According to r2SCAN, tetragonal CaCoGeH [#129] has a phonon-limited resistivity at 300 K along the best direction in r2SCAN of 25.82 μΩ cm.
At the r2SCAN+rVV10 level, monoclinic Ni2TaTe2 [#12] (NSP calculation) shows a volume of 19.5 Å³ per atom. As measured, Ni2TaTe2 (Pnma) has a volume of 19.68 Å³/atom (diffraction).